TiMo2Ir intermetallic (F-43m); vdW-DF-cx; density of states within about 0.2 eV of the Fermi level 0.844 states/eV per atom; mean Fermi velocity 3.225 10⁵ m/s
α-copper gallium oxide; PET-OMat-S+D3(BJ) (machine-learned potential) (remark: without LO-TO splitting); highest zone-center phonon frequency 695 cm-1; vs expt.: highest zone-centre phonon 729 cm⁻¹ (rhombohedral delafossite, Raman spectroscopy)